Computed values

NbTiLaO₆ (C2)
functional: HSE
calculated Eg^dir: 5.06 eV

K3W2Mo2O12 (P4/mmm)
functional: r²SCAN
heat of formation: -2.3 eV per atom

KO₂ (Immm)
functional: HSE
volume per atom: 18 Å3/atom
experimental value: KO2 (I4/mmm): volume 18.16 Å³/atom (diffraction)

PdK₂P₂ (Cmcm)
functional: r2SCAN+rVV10
density: 3.10 g/cm³
cohesive energy per atom: 3.09 eV per atom
D(EF): 0.378 per eV per atom
experimental value: density 3.142 g/cm³ (K2PdAs2 type, X-ray)

MnKCs₂O₄ (Cmc2₁)
functional: r2SCAN+U
calculated energy band gap: 2.3 eV

ZnHfNb2N4 (Pnnm)
functional: r²SCAN
net magnetic moment μ: 0.0 μ_B/atom

GaWB (Cmcm)
functional: r²SCAN
density: 12.62 g/cm³
energy above the lowest-energy combination of other phases: 113 meV atom⁻¹
cohesive energy per atom: 5.81 eV per atom
D(EF): 0.19 per eV per atom

Hg₄Sc₃C (R-3m)
functional: r²SCAN
density: 9.66 g/cm³
energy above the lowest-energy combination of other phases: 25 meV atom⁻¹
cohesive energy per atom: 3.13 eV per atom
D(EF): 0.75 per eV per atom

ZrU₅C₃ (P3m1)
functional: r²SCAN
remark: the magnetic order is undecided
highest magnetic moment on any atom: 0.42 Bohr magnetons
magnetic polarization J: 0.00 T
magnitude of the spin polarization at the Fermi level: 0.0 %
FM stabilisation energy against the most favourable competing order: -0.8 meV per magnetic atom

VRbO₂ (I-42d)
functional: r2SCAN+U+rVV10
volume per atom: 17 Å3/atom

In₃ZnAsSe₄ (P1)
functional: HSE
calculated Eg^dir: 1.66 eV

Sn₂AuCu (P-3m1)
functional: r²SCAN
B0: 89 GPa

TaTlF₆ (R-3)
functional: HSE
heat of formation: -3.1 eV per atom

matlockite-type BaIF
functional: r²SCAN
calculated Eg^dir: 4.53 eV

BaKSb (P-62m)
functional: r²SCAN
density: 4.03 g/cm³
cohesive energy per atom: 2.78 eV per atom

Mn2CrI6 (Pnnm)
functional: a study of an altermagnet's splitting in HSE06 (with r2SCAN+U+rVV10's k-mesh correction)
average altermagnetic splitting ⟨ΔE⟩ from HSE06: 0.049 eV

ThBaTeO₆ (P-6c2)
functional: r²SCAN
density: 6.12 g/cm³
energy above the lowest-energy combination of other phases: 150 meV atom⁻¹
cohesive energy per atom: 5.58 eV per atom

BiSrLi (Pnma)
functional: GGA-PBE
net magnetic moment μ: 0.0 μ_B/atom

InLiCs₂F₆ (Fm-3m)
functional: HSE
calculated Eg^dir: 7.73 eV

MnPb₂SiO₆ (R3)
functional: r2SCAN+U
net magnetic moment μ: 0.0 μ_B/atom

MgSnSeBr2 (Cmcm)
functional: r2SCAN+rVV10
net magnetic moment μ: 0.0 μ_B/atom

Pt₁₆Fe₃Mo₁₃ (Cmmm)
functional: r²SCAN
calculated energy band gap: 0.0 eV

TiZrS₆ (Pm)
functional: r2SCAN+rVV10
heat of formation: -1.3 eV per atom

Mn₂NaAsTe (P3m1)
functional: r2SCAN+rVV10
highest magnetic moment on any atom: 4.18 Bohr magnetons
magnetic polarization J: 0.00 T
FM stabilisation energy against the most favourable competing order: -269 meV per magnetic atom

MgSO₄·4H₂O (P1)
functional: the RPA on the volume (on PBEsol's orbitals)
RPA equilibrium volume: 8.86 Å3/atom
experimental value: MgH8SO8 (P21/c): volume 8.84 Å³/atom (diffraction)

FeLi₃K₂S₄ (C222)
functional: r²SCAN
volume per atom: 21 Å3/atom

TaSrLi₃O₅ (P-1)
functional: r²SCAN
heat of formation: -2.7 eV per atom

V₂MgSe₄ (I4₁/amd)
functional: r²SCAN
volume per atom: 22 Å3/atom

AgNa₂SbI₆ (R3)
functional: r²SCAN
heat of formation: -0.8 eV per atom

Al₇Ga₂Pt₆ (R-3)
functional: r²SCAN
heat of formation: -1.0 eV per atom

TiVCSe (Pnma)
functional: GGA-PBE
volume per atom: 13 Å3/atom

Hg₄Pt (Im-3m)
functional: r²SCAN
volume per atom: 25 Å3/atom
experimental value: volume 23.83 Å³/atom (diffraction)